At the SCAN+rVV10 level, Pd3Au [I4/mmm] (-0.75% biaxial strain in the (100) plane) shows a volume of 15.2 Å³/atom. According to r2SCAN+rVV10, Sn5GeAs6 [Cm] has a volume of 27.2 Å³/atom. According to DFT (PBEsol), LaPdNiP2 [I-4m2] has a volume of 16.0 Å³/atom. At the rVV10 level, SnSi2Ge3 [Cm] (+2% biaxial strain in the (001) plane) shows a volume of 25.8 Å³/atom. According to DFT (PBEsol), Ca3Ga2O6 [I4/mmm] (at 9 GPa) has a volume of 11.5 Å³/atom. At the DFT (PBEsol) level, Nb2Ir3Pt3 [Fmmm] shows a volume of 15.0 Å³/atom. According to HSE06 hybrid DFT, ScAgGa [Cmcm] has a volume of 18.7 Å³/atom. According to SevenNet-l3i5 (machine-learned potential), Zr2B [R3m] has a volume of 17.1 Å³/atom. According to r2SCAN meta-GGA, Hf2CrPd [Fm-3m] has a volume of 17.0 Å³/atom. According to HSE06 hybrid DFT, In4P3As [P3m1] has a volume of 26.4 Å³/atom. According to r2SCAN-L, SrHfO3 [Cmcm] (+3% biaxial strain in the (001) plane) has a volume of 14.0 Å³/atom. At the SCAN level, TaP [I4_1md] shows a volume of 15.5 Å³/atom. At the r2SCAN meta-GGA level, MgZn2Ga3 [Cmmm] shows a volume of 16.6 Å³/atom. According to mBEEF, Mg2ZnSSe2 [Imm2] has a volume of 24.0 Å³/atom. At the BEEF-vdW level, Bi2O2Se [I4/mmm] shows a volume of 19.5 Å³/atom. In the lab, Bi2O2Se (I4/mmm) shows a volume of 18.49 Å³/atom (diffraction). According to DFT-LDA, YZrO2 [P4/mmm] has a volume of 12.1 Å³/atom. At the HSE06 hybrid DFT level, SrGa4O7 [C2/c] (+1.6% uniaxial strain along [001]) shows a volume of 14.4 Å³/atom. When unstrained SrGa4O7 (C2/c) is measured, the volume is 14.11 Å³/atom (diffraction). At the PBEsol+D3(BJ) level, Rb2AuCuSe2 [C2/m] shows a volume of 30.9 Å³/atom. At the r2SCAN+rVV10 level, Y8Ru2CoNi [P422] shows a volume of 23.8 Å³/atom. At the PET-MAD-S 1.6 (machine-learned potential) level, AgInTe2 [I-42d] (at 0.5 GPa) shows a volume of 33.6 Å³/atom. Experimentally, AgInTe2 (I-42d) at ambient pressure has a volume of 33.02 Å³/atom (diffraction). According to LC-ωPBE, Sn5SSe4 [I4/mmm] has a volume of 27.2 Å³/atom. At the MACE-MPA-0+D3(BJ) (machine-learned potential) level, ZnGeO3 [Amm2] shows a volume of 14.6 Å³/atom. According to r2SCAN meta-GGA, CaGaH5 [P2_1] (+2% biaxial strain in the (001) plane) has a volume of 10.8 Å³/atom. According to PET-MAD-S 1.6 (machine-learned potential), Ta2W5 [R-3m] has a volume of 16.5 Å³/atom.